Calculated properties

With DFT (PBE), we obtain for a sheet of NbPtS4 (+2.4% biaxial strain in its plane) an energy relative to the unstrained cell of 9.227 meV/atom and a mean in-plane stress, positive in tension of 1.715 N/m.

Calculations on WPtNi (Imm2) (+3.6% shear strain between [001] and [100]) with DFT (PBE) yield a calculated band gap of 0.00 eV.

With DFT (r2SCAN), we obtain for columbite-type SnO₂ a volume of 11.9 Å³/atom. In experiments on SnO2 (P42/mnm), the volume is 11.92 Å³/atom (diffraction).

With PET-MAD-S 1.6 (machine-learned potential), we obtain for rhombohedral Sb (R3̄m) (+2.25% biaxial (0001) strain at constant perpendicular cell length) (remark: without LO-TO splitting) a top optical phonon of 156 cm-1. As measured, unstrained Sb (A7 (Sb-I), R-3m) has a highest zone-centre phonon of 149.8 cm⁻¹ (300 K, Raman spectroscopy).

With DFT (PBE), we obtain for Zr6GaSn (P-6m2) (-3% biaxial strain in the (0001) plane) an energy relative to the unstrained cell of 28.36 meV/atom and a mean in-plane stress, positive in tension of -7.133 GPa.

Calculations on a sheet of Si2AsP (-2% biaxial strain in its plane) with DFT (PBE) yield an energy relative to the unstrained cell of 8.246 meV/atom and a mean in-plane stress, positive in tension of -2.125 N/m.

With bond-order (force field), we obtain for CdZnTe₂ (P4̄m2) (under biaxial strain of +3.6% in the (001) plane) a volume of 31.4 Å³/atom.

Calculations on GaInY₂O₆ (R3) (under 16 GPa pressure) with DFT (LDA) yield a calculated band gap of 3.13 eV.

With DFT (PBE), we obtain for HAuO₂ (Pnnm) (under 10 GPa pressure) a volume of 9.5 Å³/atom.

With CHGNet 0.3.0 (machine-learned potential), we obtain for LaPd2Ga3 (P6/mmm) (+2.4% biaxial strain in the (10-10) plane) an energy relative to the unstrained cell of 2.933 meV/atom and a mean in-plane stress, positive in tension of 1.281 GPa.

With DFT (PBE), we obtain for Al₄PAs₃ (Pmm2) (cell parameters taken from Ga₄PAs₃) a calculated smallest direct gap of 1.381 eV.

Calculations on GaPO₄ (I4̄) (cell parameters taken from AlPO₄) with DFT (PBE) yield a bulk modulus of 24 GPa.

Calculations on InVO4 (Cmcm) with LDA+U (remark: doubtful: it includes the strain energy of another functional's geometry) yield an energy relative to the C2/m structure of -21.80 meV/atom.

With DFT (PBEsol), we obtain for PbGe4 (I-4m2) (+2.4% biaxial strain in the (001) plane) an energy relative to the unstrained cell of 7.822 meV/atom and a mean in-plane stress, positive in tension of 1.913 GPa.

With rVV10, we obtain for In2B4N3Sb3 (P3m1) a volume of 16.5 Å³/atom.

Calculations on SrGeTeS6 (P-31c) with DFT (r2SCAN) yield a density of 3.552 g/cm³, a mean distance to the nearest neighbour of 2.464 Å, a lattice constant a of 6.274 Å and a lattice constant c of 13.17 Å.

Calculations on BiAlO₄ (P3₂21) with mBJ yield a calculated band gap of 2.67 eV.

Calculations on NiPt (Pm-3m) with DFT (PBEsol) yield a density of states within about 0.2 eV of the Fermi level of 1.644 states/eV per atom, a mean Fermi velocity of 3.248 10⁵ m/s and an energy relative to the CuPt type structure of 38.71 meV/atom.

With DFT (PBE), we obtain for HfNiSi2 (Pmma) a density of states within about 0.2 eV of the Fermi level of 0.433 states/eV per atom.

Calculations on SnInAg (Cm) with DFT (LDA) yield a mean distance from the Ag site to its 8 nearest neighbours of 2.832 Å.

With DFT (PBE), we obtain for GaZn₂Ni₂₀B₆ (Fm3̄m) a lattice constant a of 10.49 Å.

With DFT (PBE), we obtain for hcp Ag (remark: without LO-TO splitting) a top optical phonon of 157 cm-1.

Calculations on GeHg₂SnO₅ (P3m1) with revPBE+D3(BJ) (remark: doubtful: it includes the strain energy of another functional's geometry) yield an energy of formation of -0.76 eV/atom.

With revTPSS, we obtain for PtMnAs (P4₂/mmc) (cell parameters taken from MnPtSb) a density of states within about 0.2 eV of the Fermi level of 0.432 states/eV per atom, a spin polarisation near the Fermi level of -10.14 % and a largest spin moment on one atom of 4.231 μB.

With DFT (LDA), we obtain for MgMnCl₂Br₂ (C2/m) a volume of 22.4 Å³/atom.

With r²SCAN+D3(BJ)-ATM, we obtain for VGaMg₂P₄ (I4̄) (under biaxial strain of -1% in the (100) plane) a volume of 21.6 Å³/atom.

With DFT (PBE), we obtain for NbTa (Cmmm) (cell parameters taken from TaMo) a transverse speed of sound in a polycrystal of 2.076 km/s and an elastic Debye temperature of 272.3 K. In experiments on unstrained NbTa (alloy, Im-3m), the Debye temperature is 239 K (calorimetric, T³ term of normal-state heat capacity).

Calculations on a nanosheet of C (strained -3% along both in-plane axes) with rSCAN yield an energy relative to the unstrained cell of 72.50 meV/atom and a mean in-plane stress, positive in tension of -15.23 N/m.

Calculations on Mg5ZnSe6 (P4/mmm) with MACE-MPA-0 (machine-learned potential) yield a lowest optical phonon at the zone centre (negative if imaginary) of -30.01 cm⁻¹.

Calculations on HgMg₂SeTe₂ (I4̄m2) (under biaxial strain of +3.6% in the (001) plane) with PET-MAD-S 1.6 (machine-learned potential) yield a lowest optical phonon at the zone centre (negative if imaginary) of 36.64 cm⁻¹.

With DFT (PBEsol), we obtain for SnGe2Si5 (P3m1) (at 6 GPa) a volume of 20.8 Å³/atom.

Calculations on SnMnCu₂Se₄ (Amm2) with DFT (PBEsol) yield a net moment of 0.55 μB/atom.